Computed values

Crystal; Symmetry; observed; Theory; Calculated E_gap [eV]
NaS2Sc; No. 166; -; r2SCAN meta-GGA; 2.06
AsIn3Se4Zn; No. 1; -; r2SCAN+rVV10; 1.25
AgAs2LaZn; No. 10; -; HSE06 hybrid DFT; 0.59
Hf2Lu2O7; No. 12; -; DD-RSH-CAM with spin-orbit coupling; 7.42
N3Sc2Ti; No. 71; -; r2SCAN meta-GGA; 0.00
GeSc2Te4; No. 166; -; HSE06 hybrid DFT; 1.23
BeCd4Te5; No. 82; -; HSE06 hybrid DFT; 1.92
Sb2Si2Te5; No. 164; Sb2Si2Te5 (phase not stated): band gap 0.62 eV (polycrystal); HSE06 hybrid DFT; 0.30
CaGa4O7; C2/c; -; TASK; 4.63
MgO3Zr; No. 148; -; G0W0 with spin-orbit coupling; 7.01
sulvanite-type Cu3Se4Ta; No. 215; band gap 2.35 eV (sulvanite); HSEsol; 2.47
Nb2Se3; No. 11; band gap 0 eV (a metal, no gap); r2SCAN+rVV10; 0.00